Calculated properties

compound & space group & case & method & remark & result & measured \\
\hline
trigonal F₆Li₂Zr & - & - & revPBE+D3 & the highest polar mode's & ω_TO(Γ) 476 1/cm & - \\
CdCl2-type NiI2 & R-3m & - & r²SCAN0 & - & Ni spin magnetic moment m_s 1.64 μB & ordered moment = 1.6 μB (for Ni, at 4.2 K) \\
C40 Si₂Ta & P6₄22 & - & SCAN & - & formation energy -0.41 eV atom⁻¹ & formation enthalpy = -28.466 kcal/mol (298 K) \\
FeO & Fm-3m & - & revPBE & - & formation energy -0.78 eV atom⁻¹ & formation enthalpy = -1.41 eV/atom \\
alpha-O₃Rh₂ & - & - & HSE06+D3 & - & calculated band-gap energy 2.58 eV & optical gap = 1.22 eV (O3Rh2-I, corundum, indirect, weak transition near 830 nm, reflectance) \\
CeSi & Pnma & - & revTPSS & - & cell volume per atom 22.7 Å^3/atom & volume = 24.42 Å³/atom (diffraction) \\
phenakite-type BeF₄Li₂ & - & - & DFT (PBE) & - & formation energy -3.11 eV atom⁻¹ & formation enthalpy = -544.25 kcal/mol, or -3.3716 eV/atom (298 K) \\
F₁₂H₂₄N₆O₁₂S₃Sb₄ & P3 & - & HSE06, corrected for spin-orbit coupling & it relaxed far from the starting structure & formation energy -1.27 eV atom⁻¹ & - \\
C15 CePt₂ & - & - & optB88-vdW & - & cell volume per atom 19.6 Å^3/atom & - \\
B1 CaS & - & - & vdW-DF-cx & without LO-TO splitting & top zone-centre optical mode 234 1/cm & highest zone-centre phonon = 229 cm⁻¹ (single crystal, infrared reflection) \\
kagome Fe₃Sn₂ & R3̄m & - & RPBE & - & Fe spin magnetic moment m_s 2.24 μB & ordered moment = 2.02 μB (rhombohedral, for Fe, 4.2 K) \\
Ba₂GaTe₅Y & Cmc2₁ & structure from r2SCAN with the rVV10 vdW correction & evGW0 & - & calculated E_g (direct) 1.60 eV & band gap = 1.08 eV (powder, diffuse reflectance) \\